Calculated properties

orthorhombic ordered Sn₀.₇₅Ge₀.₂₅O₂ (space group Cmmm), +2% uniaxial strain along [010] by r2SCAN+rVV10 => hole mass (harmonic mean over directions) 1.486 m_e
orthorhombic Hg₂ZnTe₃ (space group Imm2), +2% uniaxial strain along [010] by Stillinger-Weber (force field) => volume 32.0 Å³ per atom
rhombohedral CoPd (space group R-3m), -1.5% uniaxial strain along [0001], other dimensions held by MEAM (force field) => energy relative to the unstrained cell 5.311 meV/atom, uniaxial stress, positive in tension -8.822 GPa
orthorhombic Mg₃FeSi₂O₈ (space group Pmc2₁), -1% biaxial strain in the (001) plane by r²SCAN => longest distance from Mg to its first shell of neighbours 2.189 Å, strain normal to the (001) plane 0.871 %
tetragonal KCoF₃ (space group P4/mmm), at 6 GPa by r²SCAN => density 4.164 g/cm³, mean distance to the nearest neighbour 2.138 Å, shortest distance from K to its first shell of neighbours 2.787 Å, longest distance from K to its first shell of neighbours 2.800 Å, change in volume -5.787 %; vs observed: KCoF3 (cubic perovskite, Pm-3m) at ambient pressure: density 3.821 g/cm³ (298 K, X-ray density)
B2 CoAl by LDA => density of states within about 0.2 eV of the Fermi level 0.382 states/eV per atom, shear modulus (Hill average) 125.5 GPa, Young's modulus (Hill average) 314.1 GPa, elastic constant C11 326.3 GPa, elastic constant C12 153.3 GPa, elastic constant C44 161.0 GPa; vs observed: Young's modulus 300 GPa (B2, 250 K)
Mn5Si3-type Zr₅Si₃ by GGA-PBE => density of states within about 0.4 eV of the Fermi level 0.538 states/eV per atom
orthorhombic CuGaS₂ (space group Pmn2₁) by GGA-PBEsol => volume 15.6 Å³ per atom; vs observed: CuGaS2 (I-42d): volume 18.75 Å³/atom (diffraction)
BiTeCl, sheet, +1.6% uniaxial strain along a shortest lattice vector, other dimensions held by PBE+D3 (remark: doubtful) => ionization energy 6.02 eV
monoclinic Ag₃Au₂InSn₂ (space group Pm), -0.8% uniaxial strain along [001] by GGA-PBEsol => volume 20.0 Å³ per atom
rhombohedral Al₂O₃ (space group R3m) by PW91 => hole mass (harmonic mean over directions) 0.774 m_e
HfMoN2 (space group P-3m1), P-3m1 order with 25% unlike pairs by r²SCAN => density of states within about 0.4 eV of the Fermi level 0.388 states/eV per atom, energy relative to the P3m1 order -10.07 meV/atom
orthorhombic Ca₂AgSn (space group Amm2) by PET-OMAD-S (machine-learned potential) => formation energy -0.49 eV per atom
trigonal MoSnS₃Se (space group P3m1), on the lattice of VSnS3Se by GGA-PBE (remark: doubtful) => density of states within about 0.2 eV of the Fermi level 0.194 states/eV per atom
tetragonal GeC (space group I-4m2) by r²SCAN => formation energy 0.88 eV per atom
monoclinic ordered NiGe₀.₅Si₀.₅ (space group P2₁/m) by GGA-PBEsol => lattice constant a 5.235 Å, lattice constant b 3.373 Å, lattice constant c 5.669 Å, density 7.237 g/cm³, mean distance to the nearest neighbour 2.294 Å, β of the conventional cell 90.09 °
Bi₂Te₃, two-dimensional (2D) nanosheet by HSE06 => theoretical band gap 1.41 eV
wurtzite MgO (space group P6₃mc), +3% biaxial strain in the (11-20) plane by GGA-PBEsol => hole mass (harmonic mean over directions) 0.992 m_e, energy relative to the unstrained cell 10.55 meV/atom, mean in-plane stress, positive in tension 5.099 GPa
trigonal BaSrHgAs₂ (space group P3m1) by LAK => theoretical band gap 0.00 eV
trigonal W₂MoO₉ (space group P-3m1), -1.5% uniaxial strain along [0001] by SevenNet-l3i5 (machine-learned potential) => energy relative to the unstrained cell 1.616 meV/atom, uniaxial stress, positive in tension -2.371 GPa
rutile TiO₂, +0.75% biaxial strain in the (001) plane by GGA-PBE => strain normal to the (001) plane -0.443 %
orthorhombic ordered VTa₀.₅Nb₀.₅O₄ (space group Immm), +1.6% uniaxial strain along [001] by SevenNet-0 (machine-learned potential) => volume 11.8 Å³ per atom
orthorhombic Cr₂HfSi₂ (space group Pbcm) by GGA-PBE => largest spin moment on one atom 0.680 μB
AgHgN (space group P-6m2) by GGA-PBEsol (remark: doubtful: the cell is unstable against strain in DFT) => elastic constant C11 84.81 GPa, elastic constant C12 101.4 GPa, elastic constant C13 51.51 GPa, elastic constant C33 240.9 GPa, elastic constant C44 10.48 GPa